SCAN predicts that WMo2Si6 (tungsten molybdenum silicide) in No. 21 ((010)-plane biaxial strain: -1%) (remark: doubtful: the gap is so narrow that the bands may be crossed or inverted) has a calculated smallest direct gap of 0.741 eV.
GW (G0W0@PBE) predicts that ordered Hf0.5Zr0.5O2 in No. 115 (at 12 gigapascals) has a calculated smallest direct gap of 6.055 eV.
PBEsol gives ordered InAs0.5Sb0.5 in No. 160 (-1% uniaxial strain parallel to [1-100]) a volume of 31.3 Å³ per atom.
PET-OMat-S (machine-learned potential) gives the Co-Ir compound CoIr in No. 123 an energy relative to the P4/nmm order with 17% unlike pairs of -16.45 meV/atom.
r2SCAN gives cesium manganese triiodide (CsMnI3) in No. 194 a largest spin moment on one atom of 4.460 μB. Experiment gives it an ordered moment of 3.7 μB (powder, for Mn, neutron diffraction).
r2SCAN predicts that ordered Sn0.5Ge0.5Pb2 in No. 156 (at 1 gigapascals) has a lattice constant a of 4.666 Å, a lattice constant c of 11.62 Å, a density of 7.732 g/cm³, a mean distance to the nearest neighbour of 2.824 Å, a shortest distance from Sn to its first shell of neighbours of 2.882 Å and a longest distance from Sn to its first shell of neighbours of 2.921 Å.
SevenNet-0 (machine-learned potential) predicts that CsRb3Cl2Br2 in No. 139 (remark: without LO-TO splitting) has a top optical phonon of 97 cm⁻¹.
PBEsol+U gives CSiO4 in F-43m a mean electron mass of 0.64 electron masses.
PBE gives Na3AsS4 in P-421c (+2.4% biaxial strain in the (100) plane) a lattice constant c of 7.382 Å, a density of 2.404 g/cm³, a mean distance to the nearest neighbour of 2.475 Å, a shortest distance from As to its first shell of neighbours of 2.205 Å, a longest distance from As to its first shell of neighbours of 2.206 Å and a strain normal to the (100) plane of -1.262 %. Experiment gives unstrained Na3AsS4 (P-421c) a = 7.041, c = 7.142 Å (298 K, powder XRD).
HSE06@PBE gives SnZnS2 (tin zinc sulfide) in No. 187 (constrained to the PbZnS2 lattice) a calculated smallest direct gap of 1.249 eV.
r2SCAN predicts that Li2CdSn in P-6m2 has a density of states within about 0.2 eV of the Fermi level of 0.449 states/eV per atom and a mean Fermi velocity of 9.129 10⁵ m/s.
PBE gives rock salt hafnium monocarbide ((001)-plane biaxial strain: -2.4%) (remark: without LO-TO splitting) a top optical phonon of 498 cm⁻¹.
WC predicts that the Rh-Co-Al compound RhCoAl2 in No. 123 has a density of states within about 0.2 eV of the Fermi level of 0.381 states/eV per atom and a mean Fermi velocity of 3.708 10⁵ m/s.
PBE predicts that ZrRu2Nb2N5 (zirconium ruthenium niobium nitride) in No. 44 has a density of states within about 0.2 eV of the Fermi level of 0.515 states/eV per atom.
PBE gives niobium monoarsenide (NbAs) in No. 186 (remark: doubtful) a density of states within about 0.2 eV of the Fermi level of 0.636 states/eV per atom.
PBEsol gives ZrS2 in I41/amd an energy relative to the P42/nmc structure of -78.85 meV/atom.
GFN1-xTB (tight binding) gives ordered WSe1.75Te0.25 in No. 156 (+3% biaxial strain in (0001), no Poisson relaxation) a hole mass (harmonic mean over directions) of 0.682 m_e, an energy relative to the unstrained cell of 20.04 meV/atom and a mean in-plane stress, positive in tension of 5.323 GPa.
PBEsol gives the Cu-Ni-Sn compound Cu5NiSn2 in No. 6 (+0.8% uniaxial strain parallel to [001]) a longest distance from Cu to its first shell of neighbours of 2.878 Å and a mean transverse strain of -0.267 %.
PBE predicts that SrFeNO2 in No. 123 ((001)-plane biaxial strain: -2%) has a strain normal to the (001) plane of 1.154 %.
GFN1-xTB (tight binding) gives ordered Si0.5Ge0.5 in No. 51 a volume of 23.1 Å³ per atom.
PBEsol predicts that NaBiZr2O6 (sodium bismuth zirconium oxide) in No. 123 has a density of 6.161 g/cm³, a mean distance to the nearest neighbour of 2.208 Å, a lattice constant a of 4.081 Å, a lattice constant c of 8.261 Å and a mean distance from the Zr site to its 6 nearest neighbours of 2.062 Å.
AM05 gives macedonite (lead titanium oxide) (+0.8% uniaxial strain parallel to [110]) (remark: doubtful: it relaxed to a cell whose proportions differ from the given one's by over 8%) a volume of 13.2 Å³ per atom. Experiment gives unstrained PbTiO3 (P4mm) a volume of 12.63 Å³/atom (diffraction).
MACE-MPA-0 (machine-learned potential) gives the Pt-In compound PtIn2 in No. 225 a volume of 22.7 Å³ per atom. As measured, PtIn2 (Fm-3m) has a volume of 21.48 Å³/atom (diffraction).
HSE06@PBE gives gallium(III) arsenide (GaAs) (-1% uniaxial strain parallel to [001]) a calculated band gap of 0.76 eV. In the lab, unstrained GaAs (F-43m) shows a band gap of 1.4 eV (300 K).
PBEsol predicts that BaPbSn2O6 (barium lead tin oxide) in No. 8 (remark: doubtful: it relaxed to a cell whose proportions differ from the given one's by over 8%) has a hole mass (harmonic mean over directions) of 1.406 m_e.
vdW-DF-cx predicts that BaS in Pm-3m has a volume of 27.6 Å³ per atom. Measurements on BaS (Fm-3m) find a volume of 32.58 Å³/atom (diffraction).
PET-OMat-S (machine-learned potential) predicts that the Fe-Co-Mn-Ni compound Fe3CoMnNi in No. 99 (strained +2.4% in shear between [001] and [110]) has an energy relative to the unstrained cell of 5.742 meV/atom and a shear stress of 3.639 GPa.
PW91 gives willemite-II trisilicon tetranitride a calculated band gap of 3.95 eV. In experiments on Si3N4 (amorphous), the band gap is 5.0 eV (298 K).
MACE-MPA-0 (machine-learned potential) gives Cu3ZnO4 (copper zinc oxide) in No. 44 an energy of formation of -0.77 eV per atom.
rVV10 predicts that Ge2C3 in No. 160 ((0001)-plane biaxial strain: -3%) has an energy relative to the unstrained cell of 24.49 meV/atom and a mean in-plane stress, positive in tension of -12.38 GPa.
PBEsol gives a nanosheet of sodium hexachloroniobate(V) (NaNbCl6) (ε_biax = -1.5% in plane) an ionization potential of 7.62 eV.
PBE predicts that Co3NiSi8 (cobalt nickel silicide) in No. 166 (-3% strain along the [1-100] axis, no transverse cell relaxation) has a mean distance to the nearest neighbour of 2.278 Å, a shortest distance from Co to its first shell of neighbours of 2.265 Å and a longest distance from Co to its first shell of neighbours of 2.324 Å.